Calculated properties

* Ge2SiN4 (Cc, #9), -3% uniaxial strain along [010], other dimensions held: LDA conduction-band effective mass 0.37 m₀
* CrB-type calcium monosilicide, at 2 GPa: GGA-PBEsol lattice parameter along the a axis 4.422 Å, lattice parameter b 10.54 Å, lattice parameter c 3.832 Å, volumetric mass density 2.535 g/cm³, mean nearest-neighbour (NN) spacing 2.716 Å, shortest bond length from Si to its first coordination sphere 2.413 Å; vs experiment: CaSi (Cmcm): a = 4.59, b = 10.795, c = 3.91 Å (diffraction, on the paper's own axes); CaSi (Cmcm) at ambient pressure: density 2.386 g/cm³ (X-ray)